With r²SCAN, we obtain for cubic Rb₂KMoF₆ [Fm3̄m] (remark: the magnetic order is undecided) a net moment of 0.30 μB/atom.
With r2SCAN+D4, we obtain for tetragonal PtCOCl₂ [I4̄m2] a net moment of 0.00 μB/atom.
With G0W0@r2SCAN (with r2SCAN's spin-orbit coupling added), we obtain for cotunnite (PbCl₂) [Pnma] a calculated least direct gap by G0W0 with spin-orbit coupling of 5.11 eV and a calculated excess of the least direct gap over the band gap by G0W0 with spin-orbit coupling of 0.16 eV.
With r²SCAN, we obtain for rhombohedral Eu₂PI [R3̄m] a shear modulus of 23.3 GPa and a Young's modulus of 56 GPa.
With r2SCAN+U, we obtain for LiYVO4 [P4/nmm] a largest atomic moment of 0.71 μB, a magnetisation of 0.00 T and a lead of parallel spins over the best other order of -62 meV per magnetic atom.
With r2SCAN+rVV10, we obtain for hexagonal TiTaTe₄ [P6₃/mmc] an energy of formation of -0.61 eV/atom.
Calculations on LiTi2Cl6 [P-31m] with rev-vdW-DF2 yield a volume of 20.7 Å³/atom.
Calculations on triclinic LiLu₂SbO₆ [P1] with HSE06 yield an energy of formation of -2.69 eV/atom.
Calculations on rhombohedral Sr₂Rh₃Pd [R3̄m] with GGA-PBEsol yield an energy of formation of -0.30 eV/atom.
Calculations on monoclinic CrVI₂Br₂ [C2/c] with r2SCAN+U+rVV10 yield a largest altermagnetic splitting of 0.15 eV, a mean altermagnetic splitting of 0.031 eV and a lead of the best altermagnetic order over the best other of 0.4 meV per magnetic atom.
With the learned potential PET-MAD, at its own relaxed structure and not DFT's, we obtain for orthorhombic BaIrAl₄ [Cmcm] a volume in a learned potential, at its own relaxed structure of 21.31 Å³ per atom, a formation energy in a learned potential, at its own relaxed structures of -0.474 eV per atom and an energy above rivals in a learned potential, at its own relaxed structures of 135 meV per atom.
Calculations on LaCo2Ge2 [I4/mmm] with r²SCAN yield a shear modulus of 65 GPa and a Young's modulus of 160 GPa.
Calculations on NaCu2InI6 [C2] with r2SCAN+rVV10 yield a volume of 32.9 Å³/atom.
Calculations on rhombohedral CuV₃S₆ [R3] with r²SCAN yield a calculated band gap of 0.00 eV.
With r²SCAN, we obtain for hexagonal LiPt₃ [P6₃/mmc] a shear modulus of 72 GPa and a Young's modulus of 194 GPa.
With r²SCAN, we obtain for tetragonal Cu₂FeSiSe₄ [I4̄2m] a largest atomic moment of 3.28 μB, a magnetisation of 0.00 T and a lead of parallel spins over the best other order of -15 meV per magnetic atom.
Calculations on rhombohedral Mg₂GeTeBr₄ [R3̄m] with HSE06 yield a calculated least direct gap of 1.14 eV.
With r2SCAN+rVV10, we obtain for La4C2Cl5 [Immm] a volume of 24.5 Å³/atom.
With r²SCAN, we obtain for tetragonal FeBe₃ [I4/mmm] a shear modulus of 112 GPa and a Young's modulus of 268 GPa.
Calculations on cubic Cs₂HgSiF₆ [Fm3̄m] with r²SCAN yield a calculated gap's slope with the logarithm of the volume of 0.87 eV, a gap's slope with pressure of -39.5 meV per GPa and a calculated least direct gap's slope with the logarithm of the volume of 0.39 eV.
Calculations on La3AlI3 [Pm-3m] with r²SCAN yield a density of 5.13 g/cm³, an energy above competing phases of 25 meV/atom, a cohesive energy of 3.94 eV/atom and a states at Fermi level of 0.24 per eV per atom.
With GGA-PBE, we obtain for orthorhombic TaRe₂B [Cmcm] a density of 17.68 g/cm³, an energy above competing phases of 22 meV/atom, a cohesive energy of 7.93 eV/atom and a states at Fermi level of 0.30 per eV per atom.
With r2SCAN+rVV10, we obtain for monoclinic YIn₃Cl₆ [P2₁/c] a density of 3.69 g/cm³, an energy above competing phases of 27 meV/atom and a cohesive energy of 3.69 eV/atom.
With r²SCAN, we obtain for monoclinic KTeO₂F [Cm] a volume of 19.1 Å³/atom.
With r²SCAN, we obtain for Ca2YbRuO6 [P21/c] a largest altermagnetic splitting of 0.13 eV, a mean altermagnetic splitting of 0.024 eV and a lead of the best altermagnetic order over the best other of 5.0 meV per magnetic atom.
With r2SCAN+U, we obtain for monoclinic SrV₄O₁₀ [C2/m] a volume of 15.6 Å³/atom.
With rev-vdW-DF2, we obtain for orthorhombic InOI [Pmmn] a net moment of 0.00 μB/atom.
With GGA-PBE, we obtain for Y4Co5 [Amm2] a density of 6.34 g/cm³, an energy above competing phases of 19 meV/atom, a cohesive energy of 4.83 eV/atom and a states at Fermi level of 0.90 per eV per atom.
Calculations on Li6RhBr8 [I4/mmm] with r²SCAN (remark: the magnetic order is undecided) yield a largest atomic moment of 0.76 μB, a magnetisation of 0.04 T and a lead of parallel spins over the best other order of 0.0 meV per magnetic atom.
In experiments on BaZn2P2 (I4/mmm), the volume is 21.37 Å³/atom (diffraction). With GGA-PBE, we obtain for orthorhombic BaZn₂P₂ [Pnma] a volume of 21.5 Å³/atom.
Calculations on LiErS2 [R-3m] with rev-vdW-DF2 yield an energy of formation of -1.94 eV/atom.
Calculations on monoclinic Pb₂ZnF₆ [P2₁/c] with r²SCAN yield an energy of formation of -2.58 eV/atom.